compound	symmetry	case	theory	remark	result	lab value
zinc-blende FeN	-	-	DFT-r2SCAN	without LO-TO splitting	highest zone-center phonon 646 cm⁻¹	-
PtSi4Ti2W	No. 6	-	DFT-PBE	-	volume 15.1 Å³ per atom	-
Ca2ClSb	No. 156	-	DFT-r2SCAN	doubtful: it includes the strain energy of another functional's geometry	formation energy -1.69 eV per atom	-
cubic AlN	No. 216	at 3 GPa	DFT-PBE	-	volume 10.5 Å³ per atom	AlN (P63mc) at ambient pressure: volume = 10.43 Å³/atom (diffraction)
O4TiW	No. 14	-	MACE-MPA-0 (machine-learned potential)	-	bulk modulus 171 GPa	-
HfIr2NiSi4	No. 6	(010) in-plane biaxial strain of +0.8%	DFT-PBEsol	-	density of states within about 0.2 eV of the Fermi level 0.520 states/eV per atom	-
SiTi	No. 65	-	DFT-PBEsol	-	longest distance from Si to its first shell of neighbours 2.800 Å	-
rhombohedral Sb	R-3m	-	DFT-r2SCAN	-	lowest optical phonon at the zone centre (negative if imaginary) 112.5 cm⁻¹	-
InTl3C3	P-6m2	-	DFT-PBE	-	calculated band gap 0.00 eV	-
ordered Hf0.75Ti0.25N	No. 166	(10-10)-plane biaxial strain: +2.4%, cell clamped out of plane	DFT-PBE	-	density of states within about 0.2 eV of the Fermi level 0.351 states/eV per atom; energy relative to the unstrained cell 23.43 meV/atom; mean in-plane stress, positive in tension 13.44 GPa	-
Cu	-	-	DFT-PBE	-	bulk modulus 145 GPa	bulk modulus = 133 GPa (298 K)
CrHfMo2	No. 10	[010]–[100] shear strain: +1.12%	SevenNet-0 (machine-learned potential)	doubtful: it relaxed to a cell whose proportions differ from the given one's by over 8%	energy relative to the unstrained cell 0.202 meV/atom; shear stress 0.352 GPa	-
CaB3C3	R3m	on the lattice of CeB3C3	DFT-PBEsol	-	calculated band gap 0.00 eV	-
AlGaO3	No. 155	with the lattice vectors of InAlO3	DFT (LDA)	-	electron effective mass 0.25 electron masses	-
Si6TaTiV	No. 3	+2% strain applied along the [010] axis	DFT-r2SCAN	-	volume 13.9 Å³ per atom	-
Ge2N4Si	No. 9	-	PET-OMat-S (machine-learned potential)	-	shear modulus (Hill average) 116.1 GPa; Young's modulus (Hill average) 293.0 GPa; Poisson's ratio (Hill average) 0.262; Vickers hardness (empirical estimate) 17.53 GPa; longitudinal speed of sound in a polycrystal 8.526 km/s; transverse speed of sound in a polycrystal 4.843 km/s	-